Computed values

[DFT (PBEsol)] Cs3InF4 [R3m]: atomic volume = 25.8 A^3/atom
[DFT (PBEsol)] CsKRhF6 [P3m1]: atomic volume = 17.3 A^3/atom
[DFT (PBEsol)] AgSbTe2 [Fd-3m]: atomic volume = 27.0 A^3/atom [experimental value: AgSbTe2 (P4/mmm): volume 27.91 Å³/atom (293 K, diffraction)]
[DFT (PBEsol)] Cs2LaRuO6 [I4/mmm]: atomic volume = 15.9 A^3/atom
[r2SCAN+rVV10] PtNi5Al6 [Cmmm]: atomic volume = 12.1 A^3/atom
[optPBE-vdW] CdHg4S4Se [Imm2]: atomic volume = 28.0 A^3/atom
[MACE-MPA-0 (machine-learned potential)] GdLuO3 [Pnma]: atomic volume = 13.8 A^3/atom
[DFT (PBEsol)] Sr2Ag2ZrSe3S2 [C2/m]: atomic volume = 23.5 A^3/atom
[r2SCAN meta-GGA] SrPb4Se4S [Immm]: atomic volume = 29.2 A^3/atom
[PET-MAD-S 1.6 (machine-learned potential)] K4IBrCl2F4 [Amm2]: atomic volume = 24.0 A^3/atom
[SevenNet-0 (machine-learned potential)] C40 TaGe2: atomic volume = 16.4 A^3/atom [experimental value: volume 15.79 Å³/atom (diffraction)]
[r2SCAN meta-GGA] TaNb3Zn12 [P-6m2]: atomic volume = 15.4 A^3/atom
[r2SCAN+SOC] TaTi2WMo2 [P4/mmm]: atomic volume = 16.1 A^3/atom
[MACE-MPA-0 (machine-learned potential)] V2WFe [Fm-3m]: atomic volume = 13.4 A^3/atom
[r2SCAN+rVV10] RbLiCl2 [P4/nmm]: atomic volume = 25.3 A^3/atom
[MACE-MPA-0 (machine-learned potential)] EuCdSn [P63mc]: atomic volume = 28.1 A^3/atom